Computed values

Calculations on C15b ZrCu5 with r2SCAN+rVV10 yield a volume of 13 Å³/atom. With HSE06 hybrid DFT, we obtain for the magnesium vanadium oxide Mg2VO3 in P-3m1 a volume of 9 Å³/atom. Calculations on CrCo5 intermetallic in Amm2 with r2SCAN meta-GGA yield a volume of 11 Å³/atom. With r2SCAN+U+rVV10, we obtain for the nickel scandium oxide NiSc4O8 in Cmmm a volume of 10 Å³/atom. With r2SCAN meta-GGA, we obtain for BaO (baria) in F-43m a volume of 26 Å³/atom. Calculations on Ti2Ni3Ir3 intermetallic in Pmmm with r2SCAN+rVV10 yield a volume of 13 Å³/atom. Calculations on the nickel palladium germanide NiPdGe2 in Pmc2_1 with r2SCAN meta-GGA yield a volume of 15 Å³/atom. Calculations on the hafnium titanium nitride HfTi2N4 in Pnma with r2SCAN meta-GGA yield a volume of 10 Å³/atom. Calculations on Cs6Mn3Cl14 in P3 with r2SCANh yield a volume of 38 Å³/atom. With r2SCAN meta-GGA, we obtain for the barium hafnium titanium oxide Ba2HfTiO6 in P4mm a volume of 14 Å³/atom. Experimentally, SiAs2 (Pa-3) has a volume of 18.21 Å³/atom (diffraction). Calculations on pyrite-type silicon diarsenide with r2SCAN meta-GGA yield a volume of 18 Å³/atom. With r2SCAN meta-GGA, we obtain for Sc2Mo3O12 (scandium(III) molybdate) in Pbcn a volume of 18 Å³/atom. Calculations on Ca2Rh3Ga5 intermetallic in Ibam with r2SCAN meta-GGA yield a volume of 18 Å³/atom. With r2SCAN meta-GGA, we obtain for the calcium hafnium nitride CaHfN2 in P4_32_12 a volume of 13 Å³/atom. Calculations on Mg8Sn intermetallic in I4/mmm with r2SCAN meta-GGA yield a volume of 23 Å³/atom. With r2SCAN meta-GGA, we obtain for the calcium nickel phosphide CaNi2P2 in I4/mmm a volume of 14 Å³/atom. In the lab, Ag2Se (P212121) shows a volume of 19.86 Å³/atom (290 K, diffraction). With r2SCAN+rVV10, we obtain for beta-disilver selenide a volume of 20 Å³/atom. Calculations on HfTaFe4 intermetallic in P-3m1 with r2SCAN meta-GGA yield a volume of 14 Å³/atom. Calculations on Sr3Bi2Te2S4 in R-3m with r2SCAN+rVV10 yield a volume of 29 Å³/atom. With r2SCAN meta-GGA, we obtain for LaWN3 (lanthanum tungsten nitride) in C2/c a volume of 17 Å³/atom. With r2SCAN meta-GGA, we obtain for the magnesium cadmium telluride MgCd3Te4 in Amm2 a volume of 35 Å³/atom. With r2SCANh, we obtain for the calcium lead copper sulfide Ca7PbCu16S16 in P-3m1 a volume of 17 Å³/atom. Measurements on ZnMoTeO6 (P21212) find a volume of 13.16 Å³/atom (293 K, diffraction). With r2SCAN+rVV10, we obtain for ZnMoTeO6 in P2_12_12 a volume of 13 Å³/atom. In the lab, HoRh (Pm-3m) shows a volume of 19.26 Å³/atom (diffraction). With r2SCAN meta-GGA, we obtain for CsCl-type HoRh a volume of 19 Å³/atom.